Calculated properties

Within PBE, wurtzite aluminium arsenide [P63mc] (remark: without LO-TO splitting) is found to have a highest Γ-point phonon frequency of 350 1/cm. As measured, AlAs (zinc blende, F-43m) has a highest zone-centre phonon of 363 cm⁻¹ (Raman).
Within LDA, Ga2AlN3 [P-3m1] (remark: without LO-TO splitting) is found to have a highest Γ-point phonon frequency of 713 1/cm.
Within SevenNet-l3i5 (machine-learned potential), Ba2SrHf3O9 [P-3m1] (remark: without LO-TO splitting) is found to have a highest Γ-point phonon frequency of 790 1/cm.
AlGaCu2O4 [P-3m1] was studied in PBE (remark: without LO-TO splitting), where its highest Γ-point phonon frequency equals 747 1/cm.
GaScN2 [P3m1] was studied in PBEsol (remark: without LO-TO splitting), where its highest Γ-point phonon frequency equals 618 1/cm.
Within optB88-vdW, La2Ag4TlCd [P4/mmm] (remark: without LO-TO splitting) is found to have a highest Γ-point phonon frequency of 143 1/cm.
anatase-type ZrO2 [I41/amd] (on the lattice of SnO2) was studied in PBE (remark: without LO-TO splitting), where its highest Γ-point phonon frequency equals 600 1/cm. Experiment gives unstrained ZrO2 (monoclinic, P21/c) a highest zone-centre phonon of 757 cm⁻¹ (highest Raman-active mode, Raman spectroscopy).
Within PET-MAD-S 1.6 (machine-learned potential), rock-salt indium mononitride [Fm-3m] (remark: without LO-TO splitting) is found to have a highest Γ-point phonon frequency of 285 1/cm. Measurements on InN (F-43m) find a highest zone-centre phonon of 457 cm⁻¹ (film, Raman scattering).